DFT results

Calculations on rhombohedral MgSnN2 (space group #160) with HSE yield a calculated max. energy gap near E_F of 0.871 eV and a calculated HOMO-LUMO gap of 0.871 eV. As measured, MgSnN2 (alloy, Fm-3m) has a band gap of 2.3 eV. Calculations on substitutional I on the Te site (site 2 of 2) in monoclinic Ba2GeSe2Te2 (space group #11) (1 in 8) with rSCAN (remark: doubtful: it includes the strain energy of another functional's geometry) yield a substitutional energy of -0.2 eV. Calculations on rhombohedral InGaS3 (space group #161) with r²SCAN yield a volume per atom of 20 Å³/atom. Calculations on trigonal PtSeTe (space group #156) with PBE+D3(BJ) yield a lattice constant a of 3.924 angstrom and a lattice parameter c of 4.896 angstrom.